formula & symmetry & method & remark & magnetization M [μB per atom] & experimental value \\
\hline
Y3Rh2 & R-3 & r2SCAN meta-GGA & - & 0.00 & - \\
GdCoZnGa3 & Cmcm & r²SCAN+rVV10 & - & 0.00 & - \\
AgAlSi2S6 & P42/m & DFT (PBE) & - & 0.00 & - \\
RbNi2Zn4Sb2 & I4/mmm & r²SCAN+rVV10 & - & 0.00 & - \\
Sr3Co2N3 & I4/mmm & r2SCAN meta-GGA & - & 0.00 & - \\
CsCl2 & I4/mmm & r2SCAN meta-GGA & - & 0.00 & - \\
AgBr2 & P-1 & HSEsol & - & 0.00 & - \\
Tl2NiCoCl6 & P4/mmm & r²SCAN+U+rVV10 & - & 0.00 & - \\
KTcO(PO4) & C2/c & r2SCAN meta-GGA & - & 0.00 & - \\
UCN & C2/m & r2SCAN meta-GGA & the magnetic order is undecided & 0.40 & - \\
Ag2BeSiS4 & I-4 & r2SCAN meta-GGA & - & 0.00 & - \\
MgNb2N4 & Pm & r2SCAN meta-GGA & - & 0.00 & - \\
Li5Al3V2O10 & C2/m & r²SCAN+U & - & 0.00 & - \\
γ-Nb4N3 & - & r²SCAN+rVV10 & - & 0.00 & - \\
CoBr2 & Pnnm & r²SCAN+U & - & 0.00 & - \\
Eu2IrIn & Fm-3m & r2SCAN meta-GGA & - & 0.00 & - \\
CdMn3O6 & R-3 & r²SCAN+U & - & 1.10 & - \\
LiInS2 & Pna21 & r2SCAN meta-GGA & - & 0.00 & - \\
SrFeO3 & C2/m & r²SCAN+U & - & 0.00 & SrFeO3 (Pm-3m): saturation moment per atom 0.7 μB (in a saturating field, 4 K, pulsed-field magnetization along [111]) \\
CdGe2P2 & P1 & r2SCAN meta-GGA & - & 0.00 & - \\
Sr2ScF7 & P21/c & r2SCAN meta-GGA & - & 0.00 & - \\
ThSn2O4 & I4/mmm & r2SCAN meta-GGA & - & 0.00 & - \\
K3NiSiO5 & P1 & r²SCAN+U & the magnetic order is undecided & 0.10 & - \\
Sc3TiVSi3 & P-31m & DFT (PBE) & - & 0.00 & - \\
YRh5 & F-43m & DFT (PBE) & - & 0.00 & - \\
Cu2O(SeO3) & R3m & r2SCAN meta-GGA & - & 0.00 & Cu2O(SeO3) (P213): net moment 0.143 μB/atom (at 2 K, by SQUID magnetometry, on a single crystal) \\
Mn4FeH3 & C2/m & r2SCAN meta-GGA & - & 0.00 & - \\
V2Ru & I4/mmm & r²SCAN+rVV10 & - & 0.00 & - \\
Mn3Co6Sn2Sb & Immm & r2SCAN meta-GGA & - & 1.35 & - \\
FeSc2AlO6 & P-6m2 & r²SCAN+U & - & 0.00 & - \\
Cs2LiYF6 & Fm-3m & r²SCAN+rVV10 & - & 0.00 & - \\
SrAg3O4 & Pm-3n & r²SCANh & - & 0.00 & - \\